r2SCAN run on PaZrTc₂ (Fm3̄m) finished: average volume per atom = 18.9 Å3/atom
r2SCAN run on CoTeO4 (P21/c) finished: average volume per atom = 11.1 Å3/atom
HSE06+D3 run on LaHI₂ (P6₃/mmc) finished: average volume per atom = 28.1 Å3/atom
r2SCAN run on Hf₄CoGa (P4/mcc) finished: average volume per atom = 18.8 Å3/atom
r2SCAN run on MnFe2Ge2 (Pmma) finished: average volume per atom = 14.1 Å3/atom
r2SCAN run on Hf₃ZrN (C2/m) finished: average volume per atom = 18.8 Å3/atom
r²SCAN+rVV10 run on Cs₂ZnSnTe₄ (I4̄2m) finished: average volume per atom = 37.5 Å3/atom
PBEsol run on In3Se2S2 (C2/m) finished: average volume per atom = 23.3 Å3/atom
HSE06 run on La₂SbS₅ (Pbam) finished: average volume per atom = 22.7 Å3/atom
r2SCAN run on NdAg2Si2 (I4/mmm) finished: average volume per atom = 19.1 Å3/atom [expt.: volume 18.97 Å³/atom (diffraction)]
r2SCAN run on BaZn₂Si₂O₇ (Cmcm) finished: average volume per atom = 14.0 Å3/atom [expt.: BaZn2Si2O7 (Cmc21): volume 13.93 Å³/atom (diffraction)]
r²SCAN+rVV10 run on potassium pentafluorotellurate (KTeF₅) (Pbcm) finished: average volume per atom = 16.4 Å3/atom [expt.: volume 17.39 Å³/atom (diffraction)]
r2SCAN run on Li₂Ni₃Zn₄ (P3̄m1) finished: average volume per atom = 12.1 Å3/atom
r2SCAN run on Tl₂PdSe₂ (Pbam) finished: average volume per atom = 26.2 Å3/atom
HSE06 run on SrLa₄ON₄ (I4) finished: average volume per atom = 18.4 Å3/atom
r²SCANh run on MgHgO₂ (R3̄m) finished: average volume per atom = 13.2 Å3/atom
r2SCAN run on CaAl2O4 (Fd-3m) finished: average volume per atom = 10.8 Å3/atom [expt.: CaAl2O4 (P21/c): volume 12.73 Å³/atom (diffraction)]
r²SCAN+U run on Mg₃WO₆ (R3̄) finished: average volume per atom = 10.9 Å3/atom
r2SCAN run on SrLuCuSe3 (Cmcm) finished: average volume per atom = 23.8 Å3/atom
HSE06 run on KGe₂N₃ (Cmc2₁) finished: average volume per atom = 13.0 Å3/atom
r²SCANh run on BaZnO2 (P3121) finished: average volume per atom = 16.7 Å3/atom [expt.: volume 16.84 Å³/atom (diffraction)]
optB86b-vdW run on Rb₂PdCl₃F (Amm2) finished: average volume per atom = 27.6 Å3/atom
r2SCAN run on La₃Ir₂O (C2/c) finished: average volume per atom = 23.8 Å3/atom
r2SCAN run on Hf₂NiAl₃ (R3̄m) finished: average volume per atom = 16.1 Å3/atom
r2SCAN run on KScSi2O6 (C2/c) finished: average volume per atom = 12.1 Å3/atom
r2SCAN run on Ti₈GeSi₇ (P1̄) finished: average volume per atom = 14.9 Å3/atom
r2SCAN run on Ba₂Ag₃In (Cm) finished: average volume per atom = 29.2 Å3/atom
r²SCAN+rVV10 run on Hf₅Ge₃ (P6₃/mcm) finished: average volume per atom = 18.8 Å3/atom
r²SCAN+U run on AgMnO₂ (C2/m) finished: average volume per atom = 12.6 Å3/atom
r2SCAN run on Sc2GaAs (Cmcm) finished: average volume per atom = 20.4 Å3/atom
r²SCAN+rVV10 run on alpha-magnesium pyrovanadate finished: average volume per atom = 11.6 Å3/atom [expt.: volume 11.74 Å³/atom (diffraction)]
r²SCAN+rVV10 run on NaInSi₂O₆ pyroxene finished: average volume per atom = 11.5 Å3/atom [expt.: volume 11.59 Å³/atom (diffraction)]